Calculated properties

Compound	Symmetry	Case	Method	Remark	Result	measured
KNi2Se2	I4/mmm	-	GGA-PBEsol	without LO-TO splitting	highest optical phonon frequency at Γ 234 cm-1	-
W2MoO9	Cmmm	uniaxial [001] strain of +1.5%	GGA-PBE	doubtful	electron effective mass m* 0.23 m₀	-
rock salt zinc(II) oxide	Fm-3m	under biaxial strain of +0.5% in the (001) plane	LDA	-	cell volume per atom 9 Å^3/atom	unstrained ZnO (P63mc): volume = 11.80 Å³/atom (diffraction)
HgBr	I4/mmm	-	GW (G₀W₀@PBE)	-	computed Eg^dir 3.646 eV	-
MoP	P-6m2	-	vdW-DF-cx	-	DOS within ~0.2 eV of EF 0.388 states/eV per atom; average electron speed at the Fermi level 6.233 10⁵ m/s	-
cubic perovskite cesium calcium chloride	-	under biaxial strain of -1.5% in the (110) plane	r2SCAN+rVV10	-	strain energy per atom 2.524 meV per atom; average in-plane stress (tensile positive) -0.893 GPa	-
Ta6FeNi	Pm-3	-	r²SCAN	-	DOS within ~0.2 eV of EF 0.632 states/eV per atom	-
In2GaAs2Sb	Cm	under biaxial strain of +1.6% in the (100) plane	r²SCAN	-	strain energy per atom 4.978 meV per atom; average in-plane stress (tensile positive) 1.738 GPa	-
ordered Hf0.5Zr0.5N	P4/mmm	biaxially strained by +3% in the (001) plane, cell otherwise fixed	MS2	-	DOS within ~0.2 eV of EF 0.319 states/eV per atom; average electron speed at the Fermi level 10.04 10⁵ m/s; strain energy per atom 41.37 meV per atom; average in-plane stress (tensile positive) 17.88 GPa	-
Sc2YN3	I4/mmm	-	PET-MAD-S 1.6 (machine-learned potential)	-	C44 144.7 GPa	-
ordered ZnSi0.5Ge0.5N2	Pc	-	GGA-PBEsol	-	frequency of the lowest Γ-point optical mode (negative values denote imaginary frequencies) 131.3 cm-1	-
ordered Mg0.5Zn0.5O	Cm	biaxially strained by +1% in the (010) plane, cell otherwise fixed	GGA-PBEsol	doubtful	orientationally averaged effective hole mass (harmonic average) 0.878 m₀	-